DFT results

Compound & Symmetry & Case & Functional & Remark & Result & observed \\
\hline
IrSr & Pnma & - & r2SCAN & - & heat of formation -0.34 eV per atom & - \\
Ag$_3$Au$_4$Bi & Pmma & neutral vacant Ag site (site 3 of 3), 32 atoms/cell & SCAN+rVV10 & doubtful & density of electronic states g(E) within roughly 0.4 eV on either side of the Fermi level 0.274 states/eV per atom & - \\
FeSbV & P6$_3$/mmc & - & BEEF-vdW & doubtful & magnetic moment per atom 0.27 μB/atom & - \\
CaAl$_2$O$_4$ (monocalcium aluminate) & P2$_1$/m & Br atom occupying an O lattice site (site 3 of 4), substitution level 1/16 & r2SCAN & - & total magnetization of the cell 1 μ_B; maximum atom-resolved spin moment 0.122 μ_B & - \\
LaNiO$_3$ & Imma & neutral vacant La site, 40 atoms/cell & HISS & - & total magnetization of the cell 5 μ_B; maximum atom-resolved spin moment 1.202 μ_B & - \\
Se$_2$Te & C2/m & two-dimensional crystal, 1L nanosheet & LDA & - & E$_{vac}$ − E$_{VBM}$ 5.52 eV & - \\
rock-salt PbSe & Fm-3m & - & MS1 & - & computed largest gap near E$_F$ 0.524 eV; computed HOMO-LUMO gap 0.524 eV & band gap 0.27 eV (powder, diffuse reflectance) \\
La3In2Ga & P-3m1 & (10-10) surface, 18.8 Å film & PBEsol & - & surface energy per unit area 0.97 J m-2 & - \\
BeHg$_2$SeTe$_3$Zn & Pm & - & r2SCAN & - & atomic volume 28.5 Å^3/atom & - \\
Au$_3$CuIn$_2$Sn$_3$ & P3m1 & Zn atom occupying an In lattice site (4-fold site), substitution level 1/8 & PBEsol & doubtful & substitution energy E$_{sub}$ 0.15 eV & - \\
NiAs-type niobium monosulfide & - & (11$\bar{2}$0) face, d$_{slab}$ = 9.8 Å & PBEsol & - & surface energy per unit area 1.36 J m-2 & - \\
Al$_2$CuNiRu$_2$ & P4mm & neutral antisite Ni on the Al sublattice (8-fold site), 24-atom cell, μ$_i$ = μ$_i$(pure element) & LDA & doubtful: it includes the strain energy of another functional's geometry & defect formation enthalpy ΔH$_f$ 1.86 eV & - \\
FeMoTi$_2$ & P4/mmm & - & EAM (force field) & without LO-TO splitting & highest Γ-point phonon frequency 256 cm^-1 & - \\
AgY$_4$ & I4/m & - & rev-vdW-DF2 & - & density of electronic states g(E) within roughly 0.4 eV on either side of the Fermi level 1.337 states/eV per atom & - \\
WPtAu & P4/nmm & (001) surface, 12.3 Å film & r2SCAN & - & surface energy per unit area 0.84 J m-2 & - \\
AlIn$_2$N$_4$Sc & Pm & - & PET-MAD-S 1.6 (machine-learned potential) & - & atomic volume 13.9 Å^3/atom & - \\
W5Mo & C2/m & - & r2SCAN & - & lattice constant a 10.02 Å; b-axis lattice constant 3.172 Å; length of lattice vector c 6.344 Å; density ρ 17.64 g/cm³; mean nearest-neighbor separation 2.744 Å; lattice parameter β (conventional cell) 108.5 deg & - \\
Pb$_5$S$_2$SeTe$_2$ & C2/m & (010) face, d$_{slab}$ = 8.7 Å & LDA & - & computed smallest direct gap 1.082 eV & - \\
BeGeN$_2$ & Pna2$_1$ & (010) face, d$_{slab}$ = 11.8 Å & HISS+SOC & - & E$_{vac}$ − E$_{VBM}$ 7.31 eV & - \\
AsHfMo & P31m & neutral interstitial O, 27 atoms/cell & WC & - & density of electronic states g(E) within roughly 0.4 eV on either side of the Fermi level 0.411 states/eV per atom & - \\
BaPtSiSr & R3m & (11$\bar{2}$0) face, d$_{slab}$ = 6.4 Å & PBEsol & - & electron work function 2.79 eV & - \\
Mg$_2$MnO$_6$Pb & R3 & Sb atom occupying a Pb lattice site, substitution level 1/4 & r2SCAN & - & computed largest gap near E$_F$ 1.406 eV; computed HOMO-LUMO gap 0.000 eV & - \\
CsMgI$_3$ (cesium magnesium iodide) & P6$_3$/mmc & (10$\bar{1}$0) face, d$_{slab}$ = 14.1 Å & sX-LDA & doubtful: it includes the strain energy of another functional's geometry & surface energy per unit area 0.09 J m-2 & - \\
Hg4ZnSe2Te3 & Cm & neutral Te vacancy (site 3 of 3), 30-atom cell, from the pure elements & r2SCAN & doubtful: a reported test of magnetic order or of stability may not show what is said of it & defect formation enthalpy ΔH$_f$ 1.56 eV & - \\